At the GGA-PBE level, rock-salt TaC [Fm-3m] (+1.5% uniaxial strain along [001]) shows a volume of 11 Å³ per atom. Experiment gives unstrained TaC (Fm-3m) a volume of 11.04 Å³/atom (diffraction).
According to GGA-PBEsol, CdIn2GeO6 [P-6m2] (at 10 GPa) has a volume of 12 Å³ per atom.
According to r²SCAN, Pb2BiNbO6 [Amm2] (-1% biaxial strain in the (010) plane) has a volume of 17 Å³ per atom.
At the GGA-PBEsol level, Mg6ZnO7 [C2/m] (-0.5% biaxial strain in the (100) plane) shows a volume of 9 Å³ per atom.
At the rigid-ion Morse (force field) level, GeTiO4 [P312] (+1% biaxial strain in the (0001) plane) (remark: doubtful) shows a volume of 22 Å³ per atom.
According to GGA-PBEsol, HfO2 [P42/nmc] (-2% biaxial strain in the (110) plane) has a volume of 10 Å³ per atom. As measured, unstrained HfO2 (P21/c) has a volume of 11.53 Å³/atom (diffraction).
According to GGA-PBE, fcc LaH3 (+1% uniaxial strain along [110]) has a volume of 11 Å³ per atom.
According to GGA-PBE, mixed-valence perovskite CsAuCl3 has a volume of 33 Å³ per atom. In experiments on it, the volume is 30.49 Å³/atom (diffraction).
According to LDA, Tl4Ga4S3Se5 [P3m1] (-1% biaxial strain in the (0001) plane) has a volume of 25 Å³ per atom.
According to r²SCAN, K4HgAs2 [R-3m] has a volume of 38 Å³ per atom. Experimentally, K4HgAs2 (R-3m) has a volume of 37.93 Å³/atom (diffraction).
At the GGA-PBEsol level, IrPdGeSi [Pmn2_1] shows a volume of 15 Å³ per atom.
At the GGA-PBE level, ordered Sn0.5Ge0.5O2 [Cmmm] (+1% biaxial strain in the (001) plane) shows a volume of 11 Å³ per atom.
At the MACE-MPA-0 (machine-learned potential) level, ordered Cs0.5Li0.5Te [P6_3/mmc] shows a volume of 42 Å³ per atom.
According to GGA-PBEsol, K4CdP2 [R-3m] has a volume of 35 Å³ per atom.
At the PET-MAD-S 1.6 (machine-learned potential) level, Hf3CN2 [C2/m] (-3% biaxial strain in the (001) plane) shows a volume of 11 Å³ per atom.
According to GGA-PBE, Ta2N2PI [Pc] has a volume of 21 Å³ per atom.
At the GGA-PBEsol level, LaIrGe3 [I4mm] (+2% biaxial strain in the (001) plane) shows a volume of 20 Å³ per atom.
At the PET-MAD-S 1.6 (machine-learned potential) level, ordered HgS0.8Te0.2 [I-4m2] shows a volume of 28 Å³ per atom.
At the PET-OMAD-S (machine-learned potential) level, cubic Laves phase SrPd2 shows a volume of 20 Å³ per atom. In experiments on it, the volume is 19.77 Å³/atom (diffraction).
According to r²SCAN, Zn3SeTe2 [P3m1] (-2% biaxial strain in the (0001) plane) has a volume of 26 Å³ per atom.
At the PET-OMat-S+D3(BJ) (machine-learned potential) level, Bi5SbSe2Te7 [P3m1] (+0.5% biaxial strain in the (0001) plane) shows a volume of 32 Å³ per atom.
According to rev-vdW-DF2, MnS2 [Pa-3] has a volume of 14 Å³ per atom.
At the PBE+U level, CuGaOTe [P3m1] (at 3 GPa) shows a volume of 18 Å³ per atom.
At the SevenNet-l3i5+D3(BJ) (machine-learned potential) level, MgZn2O3 [Cm] shows a volume of 12 Å³ per atom.
According to PET-MAD-S 1.6 (machine-learned potential), SrLaCuO4 [I4mm] (+3% biaxial strain in the (001) plane) has a volume of 13 Å³ per atom.
At the EAM (force field) level, Zr2Ti2CoPt [C2/m] (-2% biaxial strain in the (100) plane) shows a volume of 17 Å³ per atom.
At the PET-OMat-S (machine-learned potential) level, ordered Ge0.8Si0.2 [C2/m] shows a volume of 23 Å³ per atom.
According to GGA-PBE, TaWCN [Pmm2] has a volume of 11 Å³ per atom.
According to PBE+D3, MgSiO3 [Imm2] (started as Imm2) has a volume of 9 Å³ per atom. Experiment gives MgSiO3 (Pbca) a volume of 10.40 Å³/atom (diffraction).
At the CHGNet 0.3.0 (machine-learned potential) level, ZrTi2O6 [C2] (+1.5% biaxial strain in the (100) plane) shows a volume of 22 Å³ per atom.
At the GGA-PBE level, TaSiC2 [P3m1] (+4.5% biaxial strain in the (0001) plane) shows a volume of 13 Å³ per atom.
According to PET-OMat-S (machine-learned potential), MnAs [P6_3/mmc] has a volume of 16 Å³ per atom. Measurements on MnAs (Pnma) find a volume of 16.73 Å³/atom (diffraction).